Calculated properties

DFT-PBEsol predicts that HfTiO4 (I-4m2) (+1.2% biaxial strain in the (001) plane) has a volume of 12.7 Å3/atom.
DFT-PBE predicts that D022 TaAl₃ has a volume of 15.9 Å3/atom. When it is measured, the volume is 15.75 Å³/atom (293 K, diffraction).
DFT-r2SCAN predicts that wurtzite ZnS (P63mc) has a volume of 19.6 Å3/atom. When it is measured, the volume is 19.81 Å³/atom (diffraction).
DFT-PBEsol predicts that NbSi₂ (Cmcm, no. 63) has a volume of 14.8 Å3/atom. In the lab, NbSi2 (P6222) shows a volume of 14.60 Å³/atom (diffraction).
DFT-r2SCAN predicts that TaWC₂ (P3m1, no. 156) has a volume of 13.3 Å3/atom.
DFT-PBE predicts that SiO2 (P6322) (at 6 GPa) has a volume of 14.2 Å3/atom. As measured, SiO2 (P3121) at ambient pressure has a volume of 12.58 Å³/atom (diffraction).
DFT-PBEsol gives AgGaSeS (I2₁2₁2₁, no. 24) (-1% (001) biaxial strain) a volume of 22.6 Å3/atom.
DFT-PBEsol gives ZrSiC₂ (P6₃mc, no. 186) a volume of 13.1 Å3/atom.